| Compound | Space group | measured | Theory | Volume [Å3/atom] |
|---|---|---|---|---|
| rhombohedral NaBiPo2 | R-3m, no. 166 | - | r²SCAN+rVV10 | 34.6 |
| orthorhombic Ba6Ag2Al | Immm, no. 71 | - | r²SCAN | 43.8 |
| monoclinic K3TlPd3O8 | C2/m, no. 12 | - | r²SCAN | 14.9 |
| monoclinic C10H6O6 | C2/c, no. 15 | volume = 10.47 Å³/atom (296 K, diffraction) | r²SCAN+rVV10 | 9.6 |
| tetragonal TlIn4Cl5 | I4/m, no. 87 | - | r²SCAN+rVV10 | 31.7 |
| trigonal KCrVBr6 | P-31c, no. 163 | - | r²SCAN+U+rVV10 | 30.3 |
| tetragonal Ag4SnSe5 | I4/m, no. 87 | - | r²SCAN | 21.8 |
| C12H11FeNO5S | P-1 | - | r²SCAN+rVV10 | 10.1 |
| tetragonal ScMgHfFe | P4mm, no. 99 | - | r²SCAN | 19.5 |
| tetragonal YIrAs | I41md, no. 109 | - | r²SCAN | 20.1 |
| monoclinic CsRbAg2HfTe4 | P2, no. 3 | - | r²SCAN+rVV10 | 35.2 |
| monoclinic C5H6N4O | P21, no. 4 | volume = 9.37 Å³/atom (295 K, diffraction) | r²SCAN+rVV10 | 8.7 |
| cubic DyRh2Zn20 | Fd-3m, no. 227 | - | r²SCAN | 15.0 |
| orthorhombic Sr2Zn3 | Cmcm, no. 63 | - | r²SCAN | 27.7 |
| triclinic C17H15ClO2S | P-1, no. 2 | - | r²SCAN+rVV10 | 10.1 |
| monoclinic C15H5BBr6F2N2 | C2/c, no. 15 | - | r²SCAN+rVV10 | 15.3 |